Computed values

orthorhombic VNbTi2O8 (Immm), under biaxial strain of -0.8% in the (010) plane by PBEsol -> unit-cell edge length a 5.849 Å, length of lattice vector b 6.546 Å, lattice parameter c 6.536 Å, mass density 4.878 g/cm^3, mean nearest-neighbor separation 1.947 Å, shortest Ti nearest-neighbour distance 1.932 Å
cubic TiCa2SiO6 (Fm-3m) by r2SCAN -> unit-cell edge length a 7.413 Å, mass density 4.111 g/cm^3, mean nearest-neighbor separation 1.960 Å; vs measured: a = 7.41 Å (diffraction)
orthorhombic CrLi2OF4 (Cmcm) by PBE+U -> unit-cell edge length a 3.598 Å, length of lattice vector b 10.42 Å, lattice parameter c 10.16 Å
MoCo (R-3m), -1.5% biaxial strain in the (0001) plane by PBE -> unit-cell edge length a 2.633 Å, lattice parameter c 13.08 Å, mass density 9.821 g/cm^3, mean nearest-neighbor separation 2.633 Å, shortest Mo nearest-neighbour distance 2.633 Å, first-shell Mo bond distance (max.) 2.658 Å
tetragonal Fe4NdB4 (P4_2/n) by PBE -> unit-cell edge length a 7.053 Å, lattice parameter c 3.803 Å
MgZn5O6 (P31m), -1.5% biaxial strain in the (0001) plane by PBE -> unit-cell edge length a 5.608 Å, lattice parameter c 5.358 Å, mass density 5.088 g/cm^3, mean nearest-neighbor separation 1.985 Å, shortest Mg nearest-neighbour distance 1.971 Å, first-shell Mg bond distance (max.) 1.984 Å
rhombohedral AlIn3P4 (R3m), under biaxial strain of +1% in the (0001) plane by PBEsol -> unit-cell edge length a 4.124 Å, lattice parameter c 39.81 Å, mass density 4.208 g/cm^3, mean nearest-neighbor separation 2.483 Å, shortest P nearest-neighbour distance 2.359 Å, first-shell P bond distance (max.) 2.559 Å
orthorhombic IrWO4 (Pmmm), [100] axis strained uniaxially by +1% by PBE -> unit-cell edge length a 3.056 Å, length of lattice vector b 6.662 Å, lattice parameter c 6.695 Å, mass density 10.72 g/cm^3, mean nearest-neighbor separation 1.987 Å, shortest W nearest-neighbour distance 1.949 Å
ScNbO4 (Pmn21) by PBEsol -> unit-cell edge length a 3.385 Å, length of lattice vector b 7.568 Å, lattice parameter c 5.306 Å, mass density 4.932 g/cm^3, mean nearest-neighbor separation 1.962 Å, shortest O nearest-neighbour distance 1.839 Å
GdNi5Pb (P63/mmc) by PBE+U -> unit-cell edge length a 4.942 Å, lattice parameter c 19.78 Å
orthorhombic InAlSc3YN6 (Pmm2), [100] axis strained uniaxially by +0.8% by PBEsol -> unit-cell edge length a 3.219 Å, length of lattice vector b 4.565 Å, lattice parameter c 9.517 Å, mass density 5.338 g/cm^3, mean nearest-neighbor separation 2.229 Å, shortest N nearest-neighbour distance 2.152 Å
cubic FeMgBaH6 (F-43m) by PBEsol -> unit-cell edge length a 7.220 Å, mass density 3.945 g/cm^3, mean nearest-neighbor separation 1.806 Å
Ga2AlAs2Sb (I-4m2) by PBE -> unit-cell edge length a 4.183 Å, lattice parameter c 17.62 Å, mass density 4.720 g/cm^3, mean nearest-neighbor separation 2.534 Å
tetragonal TiAlPbLaO6 (P4_2/mmc), under biaxial strain of -3% in the (001) plane by r2SCAN -> unit-cell edge length a 5.282 Å, lattice parameter c 7.999 Å, mass density 7.694 g/cm^3, mean nearest-neighbor separation 2.037 Å, shortest Ti nearest-neighbour distance 1.896 Å, first-shell Ti bond distance (max.) 2.000 Å
NdNi2Si2 (I4/mmm) by PBEsol -> unit-cell edge length a 3.965 Å, lattice parameter c 9.606 Å, mass density 6.990 g/cm^3, mean nearest-neighbor separation 2.452 Å; vs measured: a = 4.028, c = 9.603 Å (diffraction)
orthorhombic Pt2GeSi (Pmn2_1) by PBE -> unit-cell edge length a 3.665 Å, length of lattice vector b 5.805 Å, lattice parameter c 6.058 Å, mass density 12.65 g/cm^3, mean nearest-neighbor separation 2.480 Å
orthorhombic Al8P7As (Pmm2) by PBE -> unit-cell edge length a 3.914 Å, length of lattice vector b 7.830 Å, lattice parameter c 11.05 Å, mass density 2.488 g/cm^3, mean nearest-neighbor separation 2.388 Å, shortest P nearest-neighbour distance 2.381 Å
trigonal W4S7Se (P3m1), [1-100] axis strained uniaxially by +0.8% by PBE+D3(BJ) -> unit-cell edge length a 3.185 Å, lattice parameter c 24.39 Å, mass density 8.088 g/cm^3, mean nearest-neighbor separation 2.419 Å, shortest Se nearest-neighbour distance 2.522 Å, first-shell Se bond distance (max.) 2.528 Å
FePtPdNi (Pmm2), +2.4% biaxial strain in the (001) plane by PBE -> unit-cell edge length a 3.847 Å, length of lattice vector b 3.902 Å, lattice parameter c 11.10 Å, mass density 12.44 g/cm^3, mean nearest-neighbor separation 2.636 Å, shortest Ni nearest-neighbour distance 2.565 Å
Ta2CuAl (Pmmm) by PBE -> unit-cell edge length a 2.844 Å, length of lattice vector b 4.020 Å, lattice parameter c 5.594 Å, mass density 11.74 g/cm^3, mean nearest-neighbor separation 2.784 Å
orthorhombic MoWNb2 (Pmm2), under biaxial strain of -1% in the (001) plane by PBE -> unit-cell edge length a 3.195 Å, length of lattice vector b 4.521 Å, lattice parameter c 9.271 Å, mass density 11.55 g/cm^3, mean nearest-neighbor separation 2.759 Å, shortest Nb nearest-neighbour distance 2.768 Å
La2ZnTi3O10 (I-4m2) by PBE -> unit-cell edge length a 3.840 Å, lattice parameter c 27.40 Å, mass density 5.316 g/cm^3, mean nearest-neighbor separation 1.989 Å, shortest La nearest-neighbour distance 2.511 Å, first-shell La bond distance (max.) 2.928 Å
monoclinic Ni3CoSi4 (Pm) by PBE -> unit-cell edge length a 5.223 Å, length of lattice vector b 3.234 Å, lattice parameter c 5.730 Å, mass density 5.960 g/cm^3, mean nearest-neighbor separation 2.281 Å, interaxial angle β in the conventional cell 90.14 deg
monoclinic AgH4GaO4 (P2/m) by PBE+D3(BJ) -> unit-cell edge length a 4.524 Å, length of lattice vector b 3.170 Å, lattice parameter c 6.389 Å, mass density 4.452 g/cm^3, mean nearest-neighbor separation 1.220 Å, interaxial angle β in the conventional cell 91.12 deg
rhombohedral Hf4C3N (R-3m), under biaxial strain of -0.5% in the (0001) plane by PBE -> unit-cell edge length a 3.256 Å, lattice parameter c 32.07 Å, mass density 12.93 g/cm^3, mean nearest-neighbor separation 2.281 Å, shortest C nearest-neighbour distance 2.256 Å, first-shell C bond distance (max.) 2.345 Å
monoclinic Pb6SSe2Te3 (C2), under biaxial strain of +1.6% in the (100) plane by PBE -> unit-cell edge length a 7.706 Å, length of lattice vector b 13.82 Å, lattice parameter c 7.922 Å, mass density 7.604 g/cm^3, mean nearest-neighbor separation 3.019 Å, shortest Pb nearest-neighbour distance 2.870 Å
Ni4SiGe3 (Pm) by PBE -> unit-cell edge length a 5.355 Å, length of lattice vector b 3.443 Å, lattice parameter c 5.801 Å, mass density 7.466 g/cm^3, mean nearest-neighbor separation 2.338 Å, interaxial angle β in the conventional cell 90.00 deg
orthorhombic WVN2 (Pmm2), [001] axis strained uniaxially by -2.4% by r2SCAN -> unit-cell edge length a 2.771 Å, length of lattice vector b 2.832 Å, lattice parameter c 4.738 Å, mass density 11.73 g/cm^3, mean nearest-neighbor separation 2.102 Å, shortest V nearest-neighbour distance 2.093 Å
monoclinic FeMn3P4 (Pm), under biaxial strain of +1.5% in the (010) plane by PBE -> unit-cell edge length a 5.249 Å, length of lattice vector b 3.065 Å, lattice parameter c 5.904 Å, mass density 6.024 g/cm^3, mean nearest-neighbor separation 2.269 Å, shortest Fe nearest-neighbour distance 2.242 Å
trigonal AlGaBN3 (P3m1), P = 3 GPa by PBE -> unit-cell edge length a 2.978 Å, lattice parameter c 14.62 Å, mass density 4.426 g/cm^3, mean nearest-neighbor separation 1.735 Å, shortest B nearest-neighbour distance 1.512 Å, first-shell B bond distance (max.) 1.513 Å
BaY2Zr (P-6m2), +0.5% uniaxial strain along [1-100] by PBEsol -> unit-cell edge length a 3.542 Å, lattice parameter c 11.80 Å, mass density 5.285 g/cm^3, mean nearest-neighbor separation 3.323 Å, shortest Ba nearest-neighbour distance 3.522 Å, first-shell Ba bond distance (max.) 3.930 Å
tetragonal IrSr2O4 (I4/mmm), P = 1.5 GPa by PBE -> unit-cell edge length a 3.942 Å, lattice parameter c 12.70 Å, mass density 7.259 g/cm^3, mean nearest-neighbor separation 2.129 Å, shortest Ir nearest-neighbour distance 1.971 Å, first-shell Ir bond distance (max.) 2.074 Å; vs measured: IrSr2O4 (K2MgF4 type, I4/mmm) at ambient pressure: a = 3.89, c = 12.92 Å